First-principles data

compound	symmetry	system	method	result	experiment
clinoenstatite-type MgGeO3	-	-	r²SCAN	length of lattice vector a 9.594 angstrom; cell length b 8.913 angstrom; c-axis lattice parameter 5.161 angstrom	a = 9.59, b = 8.923, c = 5.155 Å (high clinopyroxene, 40 K, X-ray powder diffraction, on the paper's own axes)
Cd4Se3Te	R3m	(11-20) surface, 10.9 Å film	HSE	CBM depth below vacuum 4.0 eV	-